First-principles data

Q: What does MACE-MPA-0 (machine-learned potential) give for ZrMoN2 (R-3m)?
A: The compression modulus is 225 GPa.

Task: estimate the AM05 result for Pd8In3Sn (P-6m2).
Answer: D(E) averaged from about 0.4 eV below to about 0.4 eV above E_F 0.385 states/eV per atom

Task: estimate the PBEsol result for orthorhombic yttrium chromite (remark: not the ground state).
Answer: unit-cell edge length a 5.525 angstrom, unit cell dimension b 7.491 angstrom, c-axis length 5.196 angstrom, crystal density 5.834 g/cm^3, average nearest-neighbor distance 2.023 angstrom and smallest first-neighbour distance of oxygen 1.966 angstrom
Experimentally, it has a = 5.255, c = 7.536 Å (orthorhombic perovskite, Pbnm setting, on the paper's own axes) and a density of 5780 kg/m³, or 5.78 g/cm³.

Q: What does PBEsol give for YGe2NbO8 (I-4) (uniaxial strain ε = +1% along [100])?
A: The c-axis length is 10.65 angstrom, the crystal density is 5.963 g/cm^3, the average nearest-neighbor distance is 1.844 angstrom, the smallest first-neighbour distance of oxygen is 1.777 angstrom, the longest O–X distance (X = first-shell neighbor) is 1.792 angstrom and the average transverse strain is -0.322 %.

Task: estimate the MACE-MPA-0 (machine-learned potential) result for TaNbN2 (Pmm2) (pressure: 3 GPa).
Answer: cell volume per atom 10.8 Å³/atom

Q: What does r²SCAN give for LaMnO3 (Pnma) (+0.8% biaxial strain in the (001) plane)?
A: The unit-cell edge length a is 5.582 angstrom, the unit cell dimension b is 7.902 angstrom, the c-axis length is 5.498 angstrom, the crystal density is 6.624 g/cm^3, the average nearest-neighbor distance is 2.078 angstrom and the smallest first-neighbour distance of lanthanum is 2.419 angstrom.
Measurements on LaMnO3 (orthorhombic perovskite O' (orbital ordered), Pnma) find a = 5.735, c = 5.527 Å (powder, 300 K, Pnma setting, joint neutron and X-ray Rietveld refinement, on the paper's own axes). Measurements on unstrained LaMnO3 (orthorhombic perovskite, Pnma) find a density of 6.57 g/cm³ (0.02% Mn4+, from lattice constants).

Task: estimate the AM05 result for a 2D slab of GaSbBr6 (isotropic in-plane strain of +1.5%).
Answer: electron affinity (EA) 4.26 eV

Task: estimate the PBEsol result for Zr3TiO8 (P-4m2) (pressure: 2 GPa).
Answer: unit-cell edge length a 3.528 angstrom, c-axis length 10.27 angstrom, crystal density 5.843 g/cm^3, average nearest-neighbor distance 2.030 angstrom, smallest first-neighbour distance of oxygen 1.986 angstrom and longest O–X distance (X = first-shell neighbor) 2.049 angstrom

Q: What does r2SCANh give for InGa2N3 (R3)?
A: The theoretical band gap is 1.91 eV.

Q: What does SevenNet-0 (machine-learned potential) give for Ca2HfRuO6 (P4/mmm)?
A: The heat of formation is -2.47 eV per atom.

Q: What does PBE give for LiZnBiS4 (I-4) (pressure: 0.5 GPa)?
A: The reciprocal of the direction-averaged inverse hole effective mass is 0.445 m_e.

Q: What does PBE give for Ge3C (P-4m2) (applied [100]–[001] shear of +1.2%)?
A: The D(E) averaged from about 0.2 eV below to about 0.2 eV above E_F is 0.111 states/eV per atom, the E_strained − E_unstrained is 0.625 meV per atom and the τ is 0.944 GPa.

Q: What does PET-OMAD-S (machine-learned potential) give for a 2D slab of germanium selenide (isotropic in-plane strain of -1%)?
A: The min. optical phonon freq. at Γ (imag. as negative) is 72.97 cm^-1.

Q: What does LDA give for platinum digermanide (I4/mmm) (remark: doubtful: it includes the strain energy of another functional's geometry)?
A: The relative energy E_rel (reference: Pnnm structure) is 396.0 meV per atom.

Q: What does PBE give for LaPdGa2 (Cmmm) (uniaxial strain ε = -3% along [001])?
A: The theoretical band gap is 0.00 eV.

Q: What does PBE+D4 give for rocksalt silver(I) fluoride?
A: The heat of formation is -0.91 eV per atom.
In the lab, it shows a formation enthalpy of -206.1 kJ/mol, or -1.068 eV/atom.

Task: estimate the r²SCAN result for GaAlO3 (R3c) (ε_biax = +1% in the (0001) plane).
Answer: reciprocal of the direction-averaged inverse hole effective mass 1.659 m_e

Task: estimate the PBE result for Mn2PCl (R-3m) (pressure: 4.5 GPa).
Answer: unit-cell edge length a 3.622 angstrom, c-axis length 17.55 angstrom, crystal density 4.406 g/cm^3, average nearest-neighbor distance 2.458 angstrom, smallest first-neighbour distance of phosphorus 2.342 angstrom and longest P–X distance (X = first-shell neighbor) 2.343 angstrom

Task: estimate the PET-OMat-S (machine-learned potential) result for FeCo2NiB2 (Cm).
Answer: Hill-averaged shear modulus G_H 109.5 GPa, Hill-averaged Young's modulus 287.2 GPa, ν_VRH 0.312, isotropic aggregate V_P 7.064 km/s, v_t (polycrystal) 3.695 km/s and Debye temperature from elastic wave velocities 596.8 K

Task: estimate the vdW-DF-C09 result for BST50 (Pm).
Answer: cell volume per atom 12.3 Å³/atom

Q: What does rev-vdW-DF2 give for PbZnS2 (P3m1)?
A: The theoretical band gap is 0.72 eV.

Task: estimate the SevenNet-l3i5+D3(BJ) (machine-learned potential) result for Cd5HgZn2Se8 (P3m1).
Answer: Hill-averaged shear modulus G_H 12.69 GPa, Hill-averaged Young's modulus 35.18 GPa, elastic stiffness c11 67.13 GPa, elastic stiffness c12 43.74 GPa, elastic stiffness c13 38.99 GPa and elastic stiffness c33 85.11 GPa

Q: What does PBEsol give for Ge3As4 (P63)?
A: The theoretical band gap is 0.00 eV.

Q: What does PET-OMat-S (machine-learned potential) give for tetragonal ZnV2O4 (uniaxial strain ε = -1.2% along [110]) (remark: doubtful)?
A: The cell volume per atom is 11.2 Å³/atom.
In experiments on unstrained ZnV2O4 (Fd-3m), the volume is 10.62 Å³/atom (diffraction).